{"compound": "LiPdF5", "space_group": "C2/c", "method": "DFT-r2SCAN", "formation energy [eV per atom]": -1.9}
{"compound": "Y₅Te₅S₂", "space_group": "C2/m", "method": "r²SCAN+rVV10", "formation energy [eV per atom]": -1.9}
{"compound": "EuTa₂O₆", "space_group": "Pnma", "method": "DFT-r2SCAN", "formation energy [eV per atom]": -3.3}
{"compound": "AuSO₄", "space_group": "Pbca", "method": "r²SCAN+rVV10", "formation energy [eV per atom]": -0.9}
{"compound": "AgCoSe₂", "space_group": "R3̄m", "method": "DFT-r2SCAN", "formation energy [eV per atom]": -0.2}
{"compound": "GdMgCu", "space_group": "P6̄2m", "method": "DFT-r2SCAN", "formation energy [eV per atom]": -0.2}
{"compound": "Ca₃Si₄", "space_group": "Immm", "method": "DFT-r2SCAN", "formation energy [eV per atom]": -0.5, "experimental value": "Ca3Si4 (P63/m): formation enthalpy -284.2 kJ/mol (powder, 298 K, Knudsen effusion mass spectrometry and microbalance)"}
{"compound": "Y₃NiIn₂Ga₃", "space_group": "P6̄2m", "method": "DFT-r2SCAN", "formation energy [eV per atom]": -0.6}
{"compound": "La₃SnSb₂", "space_group": "Immm", "method": "r²SCAN+rVV10", "formation energy [eV per atom]": -1.2}
{"compound": "YZn₁₁Si", "space_group": "C2/m", "method": "DFT-r2SCAN", "formation energy [eV per atom]": -0.1}
{"compound": "Ba₂IrGe₂", "space_group": "C2/m", "method": "DFT-r2SCAN", "formation energy [eV per atom]": -0.6}
{"compound": "Tb4Rh7Sb6", "space_group": "Im-3m", "method": "DFT-r2SCAN", "formation energy [eV per atom]": -1.0}
{"compound": "VFe₃Rh₄", "space_group": "Pmma", "method": "DFT-r2SCAN", "formation energy [eV per atom]": -0.2}
{"compound": "Y₄Mg₃", "space_group": "I4/mmm", "method": "DFT-r2SCAN", "formation energy [eV per atom]": 0.0}
{"compound": "CuIn₅", "space_group": "P4/mmm", "method": "DFT-r2SCAN", "formation energy [eV per atom]": 0.0}
{"compound": "NbPd₅Zn", "space_group": "P4/mmm", "method": "DFT-r2SCAN", "formation energy [eV per atom]": -0.4}
{"compound": "Sr₂O(SO₄)", "space_group": "C2/m", "method": "DFT-r2SCAN", "formation energy [eV per atom]": -2.5}
{"compound": "ordered AgTe₀.₅Se₀.₅S", "space_group": "Cc", "method": "r²SCAN+rVV10", "formation energy [eV per atom]": -0.1}
{"compound": "V12Zn3Ge", "space_group": "Pmmm", "method": "DFT-r2SCAN", "formation energy [eV per atom]": -0.1}
{"compound": "WMo2", "space_group": "I4/mmm", "method": "DFT-r2SCAN", "formation energy [eV per atom]": 0.0}
{"compound": "LaAg₂In₂", "space_group": "I4/mmm", "method": "DFT-r2SCAN", "formation energy [eV per atom]": -0.4}
{"compound": "Na₂ZnRhF₇", "space_group": "Imma", "method": "DFT-r2SCAN", "formation energy [eV per atom]": -2.5}
{"compound": "La₂PdAgZn₄", "space_group": "Amm2", "method": "DFT-r2SCAN", "formation energy [eV per atom]": -0.5}
{"compound": "CuAgAu₂", "space_group": "P4/mmm", "method": "DFT-r2SCAN", "formation energy [eV per atom]": -0.1}